DFT results

compound & space group & functional & V/N [Å³ per atom] & measured \\
\hline
K$_2$GeCl$_4$F$_2$ & C2/m, No. 12 & DFT (r2SCAN) & 23.2 & - \\
Be$_2$(NO$_2$)F$_5$ & C2, No. 5 & optB86b-vdW & 12.2 & - \\
WO3 & P212121 & DFT (r2SCAN) & 16.9 & WO3 (P21/c): volume 13.24 Å³/atom (diffraction) \\
Na$_2$SnAs$_2$ & Pna2$_1$, No. 33 & r2SCAN+rVV10 & 26.8 & - \\
Mg$_7$H$_{12}$F$_2$ & Cm, No. 8 & hybrid DFT (HSE06) & 15.4 & - \\
V2AuC & P63/mmc & DFT (r2SCAN) & 12.4 & - \\
Ba$_2$PtGa & Amm2, No. 38 & DFT-PBE & 33.1 & - \\
TlBa$_2$AgTe$_4$ & I$\bar{4}$2m, No. 121 & DFT (r2SCAN) & 34.0 & - \\
Mg$_3$Ti$_4$C$_3$O$_4$ & R$\bar{3}$m, No. 166 & DFT-PBEsol & 9.7 & - \\
SrPtCd$_2$ & Cmcm, No. 63 & DFT (r2SCAN) & 24.0 & - \\
ThCO$_4$ & I4$_1$/amd, No. 141 & DFT (r2SCAN) & 11.7 & - \\
La$_4$Nb$_3$O$_{12}$(AsO$_4$) & P$\bar{4}$, No. 81 & DFT (r2SCAN) & 14.0 & - \\
LuOAt & P2$_1$/c, No. 14 & r2SCAN+D4 & 24.9 & - \\
ordered GeTe$_{0.5}$Se$_{0.5}$ & R3m, No. 160 & rev-vdW-DF2 & 25.4 & - \\
fluorite-type SrCl$_2$ & Fm$\bar{3}$m, No. 225 & r2SCAN+D3 & 28.0 & volume 28.30 Å³/atom (diffraction) \\
BaZnAsF & P4/nmm, No. 129 & r2SCAN+rVV10 & 21.0 & - \\